Computed values

B2 RuAl [Pm-3m] (at 12 GPa) was studied in DFT (LDA) (remark: without LO-TO splitting), where its top optical phonon equals 357 cm⁻¹.
Within DFT-PBE, A15 V3Sn (remark: without LO-TO splitting) is found to have a top optical phonon of 251 cm⁻¹.
Within PET-MAD-S 1.6 (machine-learned potential), cubic WRu2Pt [Fm-3m] (remark: without LO-TO splitting) is found to have a top optical phonon of 161 cm⁻¹.
Within DFT-PBEsol, fluorite-type LuH2 [Fm-3m] (remark: without LO-TO splitting) is found to have a top optical phonon of 1207 cm⁻¹. In the lab, LuH2 (Fm-3m) shows a highest zone-centre phonon of 1200 cm⁻¹ (powder, Raman spectroscopy).
tetragonal InAlP2 [P-4m2] was studied in DFT-PBEsol (remark: without LO-TO splitting), where its top optical phonon equals 413 cm⁻¹.
Within DFT-PBEsol, K4CdSb2 [R-3m] (remark: without LO-TO splitting) is found to have a top optical phonon of 222 cm⁻¹.
Within PBE+D3(BJ), B1 CdO ((111) plane strained biaxially by +0.75%) (remark: without LO-TO splitting) is found to have a top optical phonon of 245 cm⁻¹. Measurements on unstrained CdO (rocksalt, Fm-3m) find a highest zone-centre phonon of 262 cm⁻¹ (infrared measurements).
wurtzite ZnS [P63mc] (+0.75% biaxial strain in the (0001) plane) was studied in DFT-PBEsol (remark: without LO-TO splitting), where its top optical phonon equals 337 cm⁻¹. As measured, unstrained ZnS (F-43m) has a highest zone-centre phonon of 277 cm⁻¹ (Raman scattering at room temperature).
trigonal ZrWC [P3m1] was studied in DFT-PBEsol (remark: without LO-TO splitting), where its top optical phonon equals 631 cm⁻¹.
rock-salt HfC [Fm-3m] was studied in DFT (r2SCAN) (remark: without LO-TO splitting), where its top optical phonon equals 419 cm⁻¹.
cubic NiSi2 [Fm-3m] (at 8 GPa) was studied in DFT (LDA) (remark: without LO-TO splitting), where its top optical phonon equals 362 cm⁻¹.
Within DFT-PBEsol, trigonal ScInYN3 [P3m1] (remark: without LO-TO splitting) is found to have a top optical phonon of 587 cm⁻¹.
2H-SnS2 (at 3 GPa) was studied in PBE+D3(BJ) (remark: without LO-TO splitting), where its top optical phonon equals 338 cm⁻¹. Experimentally, SnS2 (P-3m1) at ambient pressure has a highest zone-centre phonon of 339 cm⁻¹ (single crystal, room-temperature far-infrared reflectivity).
rhombohedral InBP2 [R-3m] was studied in DFT (r2SCAN) (remark: without LO-TO splitting), where its top optical phonon equals 404 cm⁻¹.
Within DFT (r2SCAN), Be [P63/mmc] (remark: without LO-TO splitting) is found to have a top optical phonon of 714 cm⁻¹.
TaRhCoAl [P4mm] was studied in MACE-MPA-0 (machine-learned potential) (remark: without LO-TO splitting), where its top optical phonon equals 307 cm⁻¹.
cubic Ni3Pb [Pm-3m] was studied in DFT-PBEsol (remark: without LO-TO splitting), where its top optical phonon equals 232 cm⁻¹.
GaAl2P2As [I-4m2] was studied in PET-MAD-S 1.6 (machine-learned potential) (remark: without LO-TO splitting), where its top optical phonon equals 445 cm⁻¹.
rocksalt SrSe [Fm-3m] was studied in DFT-PBEsol (remark: without LO-TO splitting), where its top optical phonon equals 137 cm⁻¹. Experiment gives it a zone-centre TO phonon of 141 cm⁻¹.
wurtzite AlN [P63mc] (at 2 GPa) was studied in DFT-PBE (remark: without LO-TO splitting), where its top optical phonon equals 716 cm⁻¹. Experimentally, AlN (F-43m) has a highest zone-centre phonon of 646 cm⁻¹ (film, infrared spectroscopic ellipsometry).
Within DFT-PBEsol, tetragonal AlBAs2 [P-4m2] (at 4 GPa) (remark: without LO-TO splitting) is found to have a top optical phonon of 628 cm⁻¹.
L12 ZnPt3 [Pm-3m] was studied in DFT-PBEsol (remark: without LO-TO splitting), where its top optical phonon equals 199 cm⁻¹.
Within DFT (r2SCAN), trigonal HfTi2CN2 [P-3m1] (remark: without LO-TO splitting) is found to have a top optical phonon of 619 cm⁻¹.
InAlSb2 [P-4m2] (-2.25% biaxial strain in the (001) plane) was studied in DFT-PBEsol (remark: without LO-TO splitting), where its top optical phonon equals 319 cm⁻¹.